{"compound": "Ag2ICl", "space_group": "I-42d", "method": "r2SCAN+rVV10", "formation energy [eV per atom]": -0.41}
{"compound": "Ac4Ir2Se", "space_group": "R-3m", "method": "r2SCAN+rVV10", "formation energy [eV per atom]": -1.11}
{"compound": "AgAuBr₂", "space_group": "#12", "method": "r2SCAN+rVV10", "formation energy [eV per atom]": -0.23}
{"compound": "MgNiP", "space_group": "#62", "method": "r2SCAN", "formation energy [eV per atom]": -0.65}
{"compound": "Ra₄PoI₅", "space_group": "#71", "method": "r2SCAN+rVV10", "formation energy [eV per atom]": -1.81}
{"compound": "Na₅CuAs₂", "space_group": "#194", "method": "r2SCAN", "formation energy [eV per atom]": -0.49}
{"compound": "CsNbSeS₂", "space_group": "#2", "method": "r2SCAN+rVV10", "formation energy [eV per atom]": -1.21}
{"compound": "LiUI6", "space_group": "P-31m", "method": "r2SCAN+rVV10", "formation energy [eV per atom]": -1.03}
{"compound": "Ba2GeO2Te2", "space_group": "P21/m", "method": "r2SCAN+rVV10", "formation energy [eV per atom]": -1.97}
{"compound": "ordered Hf₀.₅Ti₂.₅Mn₂", "space_group": "#123", "method": "r2SCAN", "formation energy [eV per atom]": -0.06}
{"compound": "LiNbO₃", "space_group": "#12", "method": "r2SCAN", "formation energy [eV per atom]": -2.74, "experimental value": "LiNbO3 (rhombohedral, R3c): formation enthalpy -1342 kJ/mol (powder, 298 K, oxide melt solution calorimetry with thermochemical cycle)"}
{"compound": "LaTh₂PuS₄", "space_group": "#10", "method": "r2SCAN", "formation energy [eV per atom]": -2.16}
{"compound": "Eu₃MoO₆", "space_group": "#148", "method": "r2SCAN", "formation energy [eV per atom]": -2.95}
{"compound": "RbPaAt₆", "space_group": "#12", "method": "r2SCAN+rVV10", "formation energy [eV per atom]": -0.94}
{"compound": "BaLaCuCoO₅", "space_group": "#99", "method": "r2SCAN+U", "formation energy [eV per atom]": -2.28}
{"compound": "NbCo₆Al₅", "space_group": "#65", "method": "r2SCAN", "formation energy [eV per atom]": -0.47}
{"compound": "La₄Ge₂N", "space_group": "#11", "method": "r2SCAN", "formation energy [eV per atom]": -1.04}
{"compound": "La₆Ag₃Al", "space_group": "#11", "method": "r2SCAN", "formation energy [eV per atom]": -0.22}
{"compound": "BaSr7MnTi7O24", "space_group": "R3m", "method": "r2SCAN+U", "formation energy [eV per atom]": -3.34}
{"compound": "Na2CrNpSe4", "space_group": "P2/m", "method": "r2SCAN", "formation energy [eV per atom]": -1.38}
{"compound": "Ra₂CuTeO₆", "space_group": "#12", "method": "r2SCAN+U", "formation energy [eV per atom]": -2.03}
{"compound": "YMgGa₂", "space_group": "#123", "method": "r2SCAN", "formation energy [eV per atom]": -0.50}
{"compound": "Hf₂FeRu", "space_group": "#123", "method": "r2SCAN", "formation energy [eV per atom]": -0.49}
{"compound": "Rh4GaAs", "space_group": "Pmc21", "method": "r2SCAN", "formation energy [eV per atom]": -0.45}
{"compound": "CsRbCa₂P₂", "space_group": "#99", "method": "r2SCAN+rVV10", "formation energy [eV per atom]": -0.99}
{"compound": "CsIn₂AcBr₆", "space_group": "#146", "method": "r2SCAN+rVV10", "formation energy [eV per atom]": -1.58}
{"compound": "FrNb(AsO₄)₂", "space_group": "#12", "method": "r2SCAN", "formation energy [eV per atom]": -1.93}
{"compound": "Zr2Fe3Ga4", "space_group": "Fmmm", "method": "r2SCAN", "formation energy [eV per atom]": -0.37}
{"compound": "MoCrIr6", "space_group": "P-6m2", "method": "r2SCAN", "formation energy [eV per atom]": -0.28}
{"compound": "BaPdGe₂Si", "space_group": "#107", "method": "r2SCAN", "formation energy [eV per atom]": -0.55}
{"compound": "AgIn₂Sn", "space_group": "#164", "method": "r2SCAN", "formation energy [eV per atom]": 0.05}
{"compound": "Li₃Ba₂USe₆", "space_group": "#12", "method": "r2SCAN+rVV10", "formation energy [eV per atom]": -1.71}